First-principles data

Formula; Symmetry; System; Theory; Atomic volume [Å³/atom]; lab value
purple plague (AuAl2); Fm-3m; at 6 GPa; rSCAN; 17.3; AuAl2 (Fm-3m) at ambient pressure: volume 18.00 Å³/atom (diffraction)
trigonal PbGe7; P3m1; -; GGA-PBE; 26.3; -
Li4ZrTiSi2O10; P4mm; -2.4% biaxial strain in the (001) plane; PET-OMat-S (machine-learned potential); 10.7; -
hexagonal CsNiCl3; P63/mmc; under uniaxial strain of -1.2% in the [0001] direction; MACE-MPA-0+D3(BJ) (machine-learned potential); 26.5; unstrained CsNiCl3 (P63/mmc): volume 25.93 Å³/atom (100 K, diffraction)
NaCl-type ErSb; -; -1% (111) biaxial strain; SevenNet-l3i5 (machine-learned potential); 28.9; unstrained ErSb (Fm-3m): volume 28.46 Å³/atom (diffraction)
tetragonal RuPdZnPb; P4mm; -; GGA-PBE; 17.1; -
orthorhombic Fe3Ni5; Pmm2; -1% (001) biaxial strain; GGA-PBE; 11.1; -
ZnGeN2; P3m1; -; vdW-DF-cx; 11.8; ZnGeN2 (Pna21): volume 11.40 Å³/atom (diffraction)
PbSnSeTe; R3m; at 2 GPa; GGA-PBEsol; 28.6; -
monoclinic Pb7S6Se; C2/m; under uniaxial strain of +2% in the [001] direction; CHGNet 0.3.0 (machine-learned potential); 27.7; -
orthorhombic ScTaO4; Cmc21; +2% (001) biaxial strain; GGA-PBEsol; 13.0; -
wurtzite AlSb; -; +0.5% (11-20) biaxial strain; AM05; 29.9; unstrained AlSb (F-43m): volume 28.86 Å³/atom (diffraction)
CdZnSeTe; R3m; -2.4% biaxial strain in the (10-10) plane; GGA-PBE; 28.6; -
orthorhombic PdNiSi2; Pmc21; under uniaxial strain of +1% in the [001] direction; MACE-MPA-0 (machine-learned potential); 13.4; -
KNaNiF4; Fmm2; at 5 GPa; GGA-PBE; 13.4; -
monoclinic TaMoGe2Si2; Cm; -; GGA-PBE; 15.2; -
c-BAs; -; +1% (001) biaxial strain; GGA-PBE; 14.2; unstrained BAs (F-43m): volume 13.63 Å³/atom (diffraction)
tetragonal Ba2SeS; P4/mmm; +3.6% (001) biaxial strain; GGA-PBE; 37.5; -
orthorhombic CsPbI2Br; Pmmm; Pmmm prior to relaxation; GGA-PBEsol; 43.9; CsPbI2Br (P21/m): volume 48.16 Å³/atom (295 K, diffraction)
hexagonal Nb3VN4; P-6m2; -; GGA-PBE; 10.4; -
YIn4N5; R-3m; -; GGA-PBEsol; 12.9; -
AgInPCl; P-6m2; -; rVV10; 26.8; -
rock-salt MgSe; -; +1.2% (111) biaxial strain; GGA-PBE; 21.2; -
hexagonal diamond Si; -; -; CHGNet 0.3.0 (machine-learned potential); 20.3; Si (Fd-3m): volume 20.02 Å³/atom (298 K, diffraction)